Computed values

At the r2SCAN+U level, CrDyTeO6 (P-31c) (remark: 4f levels left out) shows a calculated band gap of 3.20 eV.

At the r2SCAN level, cubic spinel Zn2GeO4 shows a calculated band gap of 2.21 eV. Measurements on Zn2GeO4 (R-3) find a band gap of 4.4 eV (powder, diffuse reflectance).

According to r2SCAN, BiPdSe (P213) has a calculated band gap of 0.00 eV. Experiment gives it a band gap of 0 eV (a metal, no gap).

According to r2SCAN+U, MoY2O5 (Pnma) has a calculated band gap of 2.01 eV.

At the r2SCAN+rVV10 level, Sn2Sb2Te4S (P-3m1) shows a calculated band gap of 0.21 eV.

According to r2SCAN, CrSrTeO6 (P-31c) has a calculated band gap of 0.92 eV.

At the r2SCAN level, orthorhombic SnTi3 shows a calculated band gap of 0.00 eV.

According to r2SCAN+U, HoCu3Fe4O12 (Im-3) (remark: 4f levels left out) has a calculated band gap of 0.96 eV.

At the r2SCAN+rVV10 level, AlGaMnSe4 (I-4) shows a calculated band gap of 2.20 eV.

According to r2SCAN, layered perovskite RuSr2O4 (I4/mmm) has a calculated band gap of 0.00 eV.

At the r2SCAN level, Mg2SbO6As (Cmcm) shows a calculated band gap of 3.64 eV.

According to r2SCAN, Sm2SCl4 (C2/c) (remark: 4f levels left out) has a calculated band gap of 3.91 eV.